Simulation summary

Cd3Zn2S5 [Cm], Ga substituting for Cd (site 2 of 3), 1 in 9 by r2SCAN (remark: doubtful) -> energy of substitution 1.0 eV
monoclinic Ca5VO6 [C2/m], S_O defect (site 1 of 2), 1 out of 24 by r2SCAN (remark: not the ground state) -> net spin magnetic moment per cell 12 Bohr magnetons, max. atomic spin moment ms 2.420 Bohr magnetons
hexagonal BaZnCO3F2 [P63/m] by HSE06 -> calculated maximum gap around the Fermi energy 7.014 eV, calculated energy of the lowest unoccupied state relative to the highest occupied state 7.014 eV
IrAgCu6 [P4/mmm], neutral Cu vacancy (next to 4 Ag and 8 Cu), 32-atom cell by r2SCAN -> average DOS within approximately ±0.4 eV of the Fermi level 0.579 states/eV per atom
Rb2CrCl4 [I4/mmm] by PBEsol+U -> magnetization M 0.6 Bohr magnetons per atom
tetragonal SrCoSi [P4/nmm], Vac_Sr (q = 0) defect, 24-atom cell, μi = μi(pure element) by HSE06 (remark: doubtful: it includes the strain energy of another functional's geometry) -> defect formation energy 2.5 eV
tetragonal ScCoNiGe2 [I-4m2] by PBEsol -> bulk modulus 139 GPa
monoclinic K2RuF2Cl4 [C2/m], H_i (q = 0) defect, 36-atom cell, μi = μi(pure element) by MACE-MPA-0+D3(BJ) (machine-learned potential) -> defect formation energy 2.0 eV
orthorhombic Mg5BeNiO8 [Immm] by MACE-MPA-0+D3(BJ) (machine-learned potential) (remark: doubtful: the cell and its end members may not have kept one structure) -> energy relative to the composition-weighted average of Mg6NiO8 and Be6NiO8 in their Fm-3m forms 41.60 meV per atom
rhombohedral CaNbO3 [R3c] by r2SCAN+D3(BJ)-ATM -> average DOS within approximately ±0.2 eV of the Fermi level 0.329 states/eV per atom
tetragonal Ag6GaSn [P4/mmm], Pd_Ag defect (next to 8 Ag and 4 Ga), 1 out of 24 by HSE06 (remark: doubtful: it includes the strain energy of another functional's geometry) -> energy of substitution -0.9 eV
tetragonal ordered Mg0.2Hg0.4Zn0.4Te [I-4m2], Au_Mg defect, 1 out of 5 by rVV10 -> calculated energy of the lowest unoccupied state relative to the highest occupied state 0.000 eV
Ag4Si [P-421c], (001) surface, 8.6 Å film by v2-sregTM -> electron work function 4.2 eV
PbS2 [Pnnm], (010) surface, 10.5 Å film by WC -> calculated smallest valence-to-conduction band gap at the same k-point 0.677 eV
tetragonal KHBr2 [I4/mcm], (100) surface, 7.3 Å slab by HISS+SOC -> conduction band minimum below the vacuum level 1.7 eV
tetragonal TiSiC2 [P-4m2], Vac_Si (q = 0) defect, simulation box of 32 atoms by DD-r2SCANH (remark: doubtful: the moment doesn't fit the electron count, so bands are partly filled on this k-mesh) -> calculated maximum gap around the Fermi energy 0.438 eV, calculated energy of the lowest unoccupied state relative to the highest occupied state 0.000 eV, net spin magnetic moment per cell 2.75 Bohr magnetons, max. atomic spin moment ms 0.267 Bohr magnetons
monoclinic Y3Sc2InN6 [P2/m] by sX-LDA -> calculated maximum gap around the Fermi energy 1.146 eV, calculated energy of the lowest unoccupied state relative to the highest occupied state 1.146 eV
orthorhombic ordered Sn0.5Ge0.5PtO4 [Immm] by HISS -> reciprocal of the direction-averaged inverse hole effective mass 1.397 m_e
monoclinic RbC3O3 [C2/m] by r2SCAN -> cell parameter a 12.41 Å, b 8.397 Å, unit cell dimension c 3.742 Å
tetragonal Y3ScAg2 [P4/mmm], (101) surface, 6.8 Å slab by r2SCAN+D3(BJ)-ATM -> surface energy 1.3 J m⁻²
L12 TaCo3 [Pm-3m], Sr substituting for Ta, 1 in 8 by PET-OMat-S (machine-learned potential) -> energy of substitution 4.8 eV
RhBr3, Te_Br defect in a sheet, 1 out of 24 by HISS -> calculated maximum gap around the Fermi energy 2.390 eV, calculated energy of the lowest unoccupied state relative to the highest occupied state 2.390 eV, net spin magnetic moment per cell 1 Bohr magnetons, max. atomic spin moment ms 0.484 Bohr magnetons
RbCrSe2 [R3m], (11-20) surface, 5.7 Å film by r2SCAN (remark: doubtful: the cell's symmetry or starting geometry may have kept it from a lower structure) -> surface energy 0.6 J m⁻²
Ca2CdAs2 [Cmc21], (010) surface, 16.2 Å film by LDA -> calculated band gap 0.6 eV; vs experimental value: bulk Ca2CdAs2 (Cmc21): band gap 1.0 eV (UV/vis absorption)